First-principles data

Formula	Space group	Case	Functional	Remark	Result	experimental value
Ga$_{2}$In$_{2}$S$_{3}$Se	P3m1, #156	-	HSE06+D3	-	calculated direct band gap 1.918 eV	-
ZnGeSe$_{2}$	R3m, #160	-	HSE06 hybrid DFT	-	calculated direct band gap 1.747 eV	-
K4SeSO6	P3m1	-	HSE06 hybrid DFT	-	calculated direct band gap 5.854 eV	-
Al$_{3}$GaN$_{4}$	C2/m, #12	-1% biaxial strain in the (001) plane	M08-SO	-	calculated direct band gap 8.489 eV	Al0.75Ga0.25N (alloy, wurtzite, P63mc): band gap = 5.25 eV (film, 300 K, deep-UV photoluminescence)
KBrI$_{2}$	P6$_{3}$/mmc, #194	-	M08-SO	-	calculated direct band gap 4.607 eV	-
ZnN$_{6}$	P2$_{1}$/c, #14	+2% biaxial strain in the (001) plane, other dimensions held	r²SCAN+D3(BJ)	-	calculated direct band gap 4.258 eV	-
AlInN$_{2}$	R$\bar{3}$m, #166	-	DD-PBE0	-	calculated direct band gap 3.381 eV	Al0.5In0.5N (alloy, wurtzite, P63mc): optical gap = 2.56 eV (film, sputtered on sapphire, degenerate n-type 10^20-10^21 cm-3, Burstein-Moss shifted)
Ga3AlP2Sb2	Pmm2	-	HSE06 hybrid DFT	-	calculated direct band gap 0.944 eV; hole effective mass m$_{h}$* harmonically averaged over directions 0.169 m_0; Voigt–Reuss–Hill shear modulus 42.66 GPa; Young's modulus (Voigt–Reuss–Hill average) 105.8 GPa; isotropic Poisson ratio (VRH) 0.241; theoretical Vickers hardness (H$_{v}$, empirical model) 6.441 GPa	-
YPbSnI$_{7}$	Cm, #8	-	r2SCAN meta-GGA	-	calculated direct band gap 2.417 eV	-
Zn$_{3}$Mg$_{2}$S$_{4}$Se	I$\bar{4}$m2, #119	-	r2SCAN meta-GGA	-	calculated direct band gap 2.961 eV	-
BaAs$_{3}$	C2/m, #12	+1.6% biaxial strain in the (001) plane, other dimensions held	HSE06 hybrid DFT	doubtful	calculated direct band gap 0.289 eV	-
RbMg$_{4}$SbBi$_{2}$	P4/mmm, #123	-	HSE06 hybrid DFT	-	calculated direct band gap 1.313 eV	-